Calculated properties

Formula; Space group; System; Theory; Remark; Average volume per atom [Å³/atom]; experiment
RuCoNiSi6; P3m1; -0.75% uniaxial strain along [0001]; DFT (PBE); -; 14; -
Cd1 O8 Sn2 Zn3; Imm2, #44; -; MACE-MPA-0 (machine-learned potential); -; 13; -
CuPt-ordered GaAlAs2; R3m, #160; -; DFT (PBE); -; 24; -
Br3 Cl1 O10 Pb6 W2; Amm2, #38; uniaxial [001] strain of -1%; PET-OMat-S (machine-learned potential); -; 20; -
Zr2Br3Cl5; P1; +1% biaxial strain in the (001) plane; PBE+D3(BJ); -; 30; -
columbite TiO2; -; -1% (100) biaxial strain; DFT-LDA; -; 10; unstrained TiO2 (P42/mnm): volume 10.40 Å³/atom (diffraction)
Ge1 O8 Si3; C2, #5; -; MACE-MPA-0+D3(BJ) (machine-learned potential); -; 14; -
Co1 O2 Zn1; R-3m, #166; -; DFT (PBEsol); -; 9; -
HfZrO4; I41/a; -; PET-OMat-S (machine-learned potential); -; 11; -
Ge1 Mo1 O6 Sr1; P312, #149; -0.75% (11-20) biaxial strain; PET-OMAD-S+D3(BJ) (machine-learned potential); -; 13; -
Ag1 La3; P6_3/mmc, #194; under 1 GPa pressure; PET-MAD-S 1.6 (machine-learned potential); doubtful: it relaxed to a cell whose proportions differ from the given one's by over 8%; 29; -
As2 Ba2 Mn1 O8; C2/m, #12; -; PBE+U; -; 18; -
Ga2 Ni3 Sn2; Cm, #8; uniaxial [100] strain of +2%; DFT-LDA; -; 15; -
Hf2 O9 Sr3 Zr1; P-3m1, #164; -; SevenNet-0 (machine-learned potential); -; 14; -
Ag3 Ni3 Sn2; P-4m2, #115; -; DFT-LDA; -; 15; -
Er1 Gd1 Sn1; P6_3/mmc, #194; -; PBE+U; -; 28; -
N3 Ti2 Zr1; P-3m1, #164; -1.5% (0001) biaxial strain; PET-MAD-S 1.6 (machine-learned potential); -; 10; -
As1 Br1 Nb1; P3m1, #156; -; rev-vdW-DF2; -; 23; -
KBaTiBiO6; F-43m; at 12 GPa; DFT (PBE); -; 13; -
Al3 As4 Ga1; Amm2, #38; uniaxial [100] strain of +1.5%; CHGNet 0.3.0 (machine-learned potential); -; 24; -
AlBAs2; P3m1; -; rev-vdW-DF2; -; 18; -
κ-carbide Fe3AlC; -; -; PET-OMat-S (machine-learned potential); -; 10; -
Co1 Re1 Si2; P2_1, #4; -; DFT (PBEsol); -; 12; -
CaCu5-type LaCo5; -; under 3 GPa pressure; DFT (PBEsol); -; 13; LaCo5 (P6/mmm) at ambient pressure: volume 14.96 Å³/atom (diffraction)
2H-SiC; P6_3mc, #186; under 5 GPa pressure; DFT (PBEsol); -; 10; SiC (P63mc) at ambient pressure: volume 10.34 Å³/atom (diffraction)
S4 Sn1 W1; P-6m2, #187; -; rev-vdW-DF2; -; 20; -
V4AlC3 MAX phase; -; +4.5% (0001) biaxial strain; DFT (PBE); -; 11; -
Fe4 Ni3 Pt1; P4/mmm, #123; -; EAM (force field); -; 11; -
Pd8Ge3Si; P-6m2; -; SevenNet-0 (machine-learned potential); -; 15; -
rhombohedral graphite (C); R-3m; -; vdW-DF-cx; -; 9; volume 8.74 Å³/atom (diffraction)
Hf1 S3; P2_1/m, #11; +1.5% (001) biaxial strain; SevenNet-l3i5+D3(BJ) (machine-learned potential); -; 20; -
Br3 Cl3 Cs2 Ge1 Sn1; Pmmm, #47; -; DFT (PBEsol); -; 33; -